[DFT (PBE)] antiperovskite Gd₃AlC: cell volume per atom = 24.1 Å^3/atom
[PBE+D3(BJ)] Bi2Te3-type In₂Te₃: cell volume per atom = 30.0 Å^3/atom [experiment: In2Te3 (F-43m): volume 35.18 Å³/atom (diffraction)]
[SevenNet-l3i5 (machine-learned potential)] trigonal TaNbC in P3m1: cell volume per atom = 14.2 Å^3/atom
[rVV10] BiTeCl in P63mc, +0.75% uniaxial strain along [0001]: cell volume per atom = 33.7 Å^3/atom
[DFT (PBE)] tetragonal AsGa₂AlN₄ in P4̄m2, at 12 GPa: cell volume per atom = 11.8 Å^3/atom
[BLYP] Ru3Rh in Pmm2: cell volume per atom = 14.6 Å^3/atom
[revPBE] rhombohedral Zn₅SSe₂Te₂ in R3m: cell volume per atom = 25.9 Å^3/atom
[DFT (PBE)] cubic Pb₃SnO in Pm3̄m: cell volume per atom = 26.4 Å^3/atom